First-principles data

compound	space group	system	theory	remark	result	observed
ordered Mg0.5Hg0.25Cd0.25Se	#156	-	WC	doubtful: it includes the strain energy of another functional's geometry	ΔHf -0.8 eV per atom	-
C4H6I2N2Zn	#63	at 8 GPa	PBEsol+D3(BJ)	-	computed direct band gap 2.865 eV	-
NbTiCr2N4	#8	-	PET-OMat-S (machine-learned potential)	-	ΔHf -0.9 eV per atom	-
ordered ZnSn0.5Si0.5As2	#121	-	HSE06	-	computed band gap 0.8 eV	-
NiV5	#194	+5.4% shear strain between [1-100] and [0001]	MACE-MPA-0 (machine-learned potential)	-	E_strained − E_unstrained 5.269 meV/atom; τ 2.393 GPa	-
VTa3S6Se2	#156	-	rVV10	-	density of states within about 0.4 eV of the Fermi energy 0.593 states/eV per atom; highest spin magnetic moment among all atomic sites 0.903 μB	-
ZrVCN	#99	-	r2SCAN	-	mean atomic volume 11 Å3/atom	-
VBaS3	#221	at 2 GPa	PBEsol	-	density of states within about 0.2 eV of the Fermi energy 0.532 states/eV per atom; spin polarisation near the Fermi level 17.97 %	-
Au5Fe2Si	#55	-	MACE-MPA-0 (machine-learned potential)	not the ground state; doubtful: it relaxed to a cell whose proportions differ from the given one's by over 8%	mean atomic volume 16 Å3/atom	-
Mn3P	I-4	-0.8% uniaxial strain along [001]	HSE06	-	computed band gap 0.0 eV	unstrained Mn3P (I-4): band gap = 0 eV (a metal, no gap)
K4Pt2Te3Se	Cm	+1.6% biaxial strain in the (100) plane	TASK	-	computed direct band gap 1.834 eV	-
InBP2	P3m1	-	SCAN+rVV10	doubtful: it includes the strain energy of another functional's geometry	ΔHf 0.1 eV per atom	-